SOGGA predicts that AuNb2C (space group R-3m, rhombohedral) has a volume of 14.5 Å³/atom.
r²SCAN+rVV10 gives Co4S3OCl4 (space group P3m1) an elastic constant C33 of 31.07 GPa, an elastic constant C44 of 6.31 GPa and a Poisson's ratio (Hill average) of 0.262.
r2SCAN predicts that SrPb2BaO4 (space group Cmmm, orthorhombic) (remark: doubtful: the cell and its end members may not have kept one structure) has an energy of mixing from Ba3SrO4 and Pb3SrO4 in the Cmmm structure of -31.25 meV/atom.
When CaO2 (I4/mmm) is measured, the formation enthalpy is -654.82 kJ/mol (298 K). HSE06 predicts that calcium dioxide (space group Cmcm, orthorhombic) has an energy of formation of -1.94 eV/atom.
MS1 predicts that Al3Rh2Ru (space group P4/mmm, tetragonal) has an energy of formation of -1.10 eV/atom.
HSE06 predicts that CdZnHf10 (space group I4/mmm, tetragonal) has a calculated band gap of 0.00 eV.
HSE06 gives In6P4SbAs (space group Cm, monoclinic) (+1.5% (010) biaxial strain) a volume of 28.2 Å³/atom.
HSE06 predicts that Cd5STe4 (space group Imm2, orthorhombic) has a volume of 33.1 Å³/atom.
MS1 gives SrRu2S4O2 (space group C2) (+2% biaxial strain in the (001) plane) a density of states within about 0.2 eV of the Fermi level of 0.447 states/eV per atom.
LDA gives InCuTi4N2 (space group P-6m2, hexagonal) a density of states within about 0.2 eV of the Fermi level of 0.644 states/eV per atom.
RPA@r²SCAN gives TlNaO2 (space group R3m, rhombohedral) an energy of formation of -1.19 eV/atom.
PBEsol+D3(BJ) gives MgZnSSe (space group Pmm2) a calculated smallest direct gap of 1.923 eV.
r2SCAN predicts that AlCa3 (space group Pm-3m, cubic) has a bulk modulus of 26 GPa.
PBEsol predicts that NbRuIrCo (space group Pmmm) (+1.6% biaxial strain in the (001) plane) has a density of states within about 0.2 eV of the Fermi level of 0.824 states/eV per atom, a mean Fermi velocity of 4.168 10⁵ m/s, an energy relative to the unstrained cell of 9.564 meV/atom and a mean in-plane stress, positive in tension of 6.884 GPa.
In the lab, HgS (F-43m) shows a highest zone-centre phonon of 177 cm⁻¹ (film, optical spectra). optPBE-vdW gives beta-HgS (space group F-43m) (-1% uniaxial strain along [001]) (remark: without LO-TO splitting) a top optical phonon of 152 cm-1.
r2SCAN predicts that ZnGeO3 (space group C2/c) has a calculated band gap of 2.59 eV.
SevenNet-0 (machine-learned potential) gives MgAl2SeS2Te (space group P1) a lowest optical phonon at the zone centre (negative if imaginary) of 76.10 cm⁻¹.
LDA gives TiZnBi (space group I4/mmm) (+5.4% shear strain between [110] and [001]) a density of states within about 0.2 eV of the Fermi level of 0.689 states/eV per atom.
PET-OMAD-S (machine-learned potential) predicts that Pd4Sr4SbAs3 (space group Imm2, orthorhombic) has a shear modulus (Hill average) of 24.14 GPa, a Young's modulus (Hill average) of 64.42 GPa, a highest zone-centre vibration of the computed cell of 258.5 cm⁻¹, an energy of mixing from SrPdSb and SrPdAs in the P63/mmc structure of 6.537 meV/atom, a Poisson's ratio (Hill average) of 0.334 and a longitudinal speed of sound in a polycrystal of 3.874 km/s.
r2SCAN predicts that BiLi2Cs (space group Pmmn, orthorhombic) has a calculated band gap of 0.77 eV.
In the lab, BaCu2O2 (I41/amd) shows a = 5.722, c = 10.064 Å (diffraction). PBEsol gives BaCu2O2 (space group I41/amd) a lattice constant a of 5.671 Å, a lattice constant c of 9.973 Å, a density of 6.138 g/cm³, a mean distance to the nearest neighbour of 1.978 Å and a mean distance from Ba to its 6 nearest neighbours of 2.755 Å.
r2SCAN predicts that Al7Ni (space group Fm-3m, cubic) has a density of 3.463 g/cm³, a mean distance to the nearest neighbour of 2.758 Å, a lattice constant a of 7.802 Å and a mean distance from the Ni site to its 12 nearest neighbours of 2.758 Å.
PET-OMAD-S (machine-learned potential) gives MoRh2Al3 (space group P4/mmm) (remark: without LO-TO splitting) a top optical phonon of 393 cm-1.
DSH predicts that K2RbOCl (space group P4/mbm, tetragonal) has a calculated band gap of 4.37 eV.
OFR2 predicts that platinum monoboride (space group C2/m, monoclinic) has a density of states within about 0.4 eV of the Fermi level of 0.283 states/eV per atom.
HSE06 gives SnSTe (space group I212121) a calculated smallest direct gap of 1.928 eV.
r²SCAN+SOC gives WNb2Si6 (space group C222, orthorhombic) (same cell size and shape as V2WSi6) a density of states within about 0.2 eV of the Fermi level of 0.291 states/eV per atom.
r2SCAN predicts that Cu2GeS2Se (space group Imm2, orthorhombic) (-0.5% (001) biaxial strain) has a volume of 19.3 Å³/atom.
evGW0@PBEsol gives Zn2SSe (space group I-42d, tetragonal) a calculated band gap of 2.90 eV.
PBEsol gives magnesium diazide (space group Fddd, orthorhombic) an energy of formation of 0.02 eV/atom.
PBEsol on HSE06 bands + SOC predicts that MgS (space group F-43m) has an electron mobility at 300 K (mean over directions) of 237.7 cm²/(V s).
r2SCAN predicts that copper selenophosphate (space group P-43m, cubic) (remark: without LO-TO splitting) has a top optical phonon of 319 cm-1.